First-principles data

We ran r2SCAN on a (100) slab of ordered Hf0.5Ti0.5O2 (film thickness ~12 Å, plane indexed on the ordered lattice, Te replacing the outermost O atoms) and found that its calculated smallest direct gap is 0.605 eV.
We ran rSCAN on a two-dimensional structure of GeCrTe3 and found that its ionization energy is 5.1 eV.
We ran PBE on the point defect N_O (4-fold site) in rhombohedral Ni3SO6 in R3 (1 in every 24 substituted) (remark: not the ground state) and found that its lattice constant a is 4.930 Å, its lattice constant c is 13.48 Å, its mean distance from the doped site to its 4 nearest neighbours is 1.880 Å and its change in volume per atom is -0.327 %.
We ran r²SCAN+D3(BJ) on a sheet of Hf2SSe3 in Pm (2 layers) and found that its cleavage energy is 0.3 J/m2.
When undoped SiC (2H, P63mc) is measured, the band gap is 3.2 eV. When the neutral point defect H_i in 2H-SiC (supercell size: 48 atoms) is calculated with HSE06@PBE, the calculated widest gap near the Fermi level is 1.464 eV, the calculated gap between filled and empty levels is 1.131 eV, the net spin moment of the cell is 1 μB and the largest spin moment on one atom is 0.169 μB.
When tetragonal CuNi(110) in P4/nmm (7.0 Å thick film) is calculated with MACE-MPA-0 (machine-learned potential), the surface energy is 2.0 J/m2.
We ran r2SCAN on tetragonal ordered Ba0.5Sr0.5Bi3 in P4/mmm and found that its density of states within about 0.4 eV of the Fermi level is 0.538 states/eV per atom.
We ran PBE on the (100) surface of NbWO4 in Cmmm (10.6 Å film) and found that its work function is 4.5 eV.
When the (11-20) surface of Cs2PtC2 in P-3m1 (11.5 Å film) is calculated with r2SCAN, the calculated smallest direct gap is 1.216 eV.
When cubic ordered Sn0.625Ge0.375 in P-43m is calculated with r2SCAN, the lattice constant a is 6.243 Å.
When Al substituting for Si (site 5 of 6) in Ge2Si3 in R3m (1 in 24) is calculated with LDA (remark: doubtful), the net spin moment of the cell is 0.001 μB and the largest spin moment on one atom is 0.000 μB.
In experiments on Ta2O5 (Pmmm), the volume is 12.73 Å³/atom (diffraction). When orthorhombic Ta2O5 in Cmmm is calculated with MACE-MPA-0+D3(BJ) (machine-learned potential), the volume is 14 Å³/atom.
We ran revTPSS on the point defect B_C in hexagonal Si2CGe in P63mc (1 in every 8 substituted) (remark: doubtful: it includes the strain energy of another functional's geometry) and found that its substitution energy is -1.2 eV.
When orthorhombic AlAgKF5 in Pmmm is calculated with PET-MAD-S 1.6+D3(BJ) (machine-learned potential), the volume is 15 Å³/atom.
When rhombohedral BiSbSeTe2 in R3m is calculated with PBE+D3(BJ), the lattice constant a is 4.249 Å, the lattice constant c is 29.22 Å, the density is 7.251 g/cm³, the mean distance to the nearest neighbour is 2.988 Å and the mean spacing of the layers is 9.741 Å.
We ran r2SCAN on tetragonal VNbBi2O8 in I-4m2 and found that its lattice constant a is 7.379 Å, its lattice constant c is 6.628 Å, its density is 6.348 g/cm³, its mean distance to the nearest neighbour is 1.883 Å and its shortest distance between two atoms is 1.722 Å.
We ran PBE on trigonal Al3InSc2N6(10-10) in P31m (14.8 Å thick film) and found that its electron affinity is 2.1 eV.
When L10 NiPd is calculated with RPBE, the lowest optical phonon at the zone centre (negative if imaginary) is 173.8 cm⁻¹.
When B2 MnNi(110) in Pm-3m (4.1 Å thick film) is calculated with PBEsol, the surface energy is 2.0 J/m2.
We ran LDA on the (11-20) surface of hcp Rh in P63/mmc (6.8 Å film) (remark: doubtful: it includes the strain energy of another functional's geometry) and found that its surface energy is 3.0 J/m2.
When a two-dimensional structure of monoclinic Sn2VS3Se3 in Cm (number of layers: 1) is calculated with PBE+D3(BJ), the energy of formation is -0.4 eV/atom.
We ran LDA on rock-salt HfC(110) (6.5 Å thick film) (remark: doubtful) and found that its density of states at the Fermi level is 0.292 states/eV per atom.
When monoclinic NiPtRu2 in Cm is calculated with MACE-MPA-0 (machine-learned potential), the lowest optical phonon at the zone centre (negative if imaginary) is 95.50 cm⁻¹.
We ran PBEsol on the neutral point defect Ba_i in orthorhombic Zr2PbBaO6 in Amm2 (30-atom supercell, referenced to the pure elements) (remark: doubtful) and found that its defect formation energy is 1.8 eV.